First-principles data

formula & symmetry & system & method & result & experiment \\
\hline
TiWTaC & #187 & - & PBEsol & D(E) averaged from about 0.2 eV below to about 0.2 eV above E$_{F}$ 0.771 states/eV per atom & - \\
beta-cristobalite SiO$_{2}$ & #122 & -1.5% (001) biaxial strain & PBEsol & bulk elastic modulus 25 GPa & unstrained SiO2 (rutile type, P42/mnm): bulk modulus 306 GPa (single crystal, Brillouin scattering) \\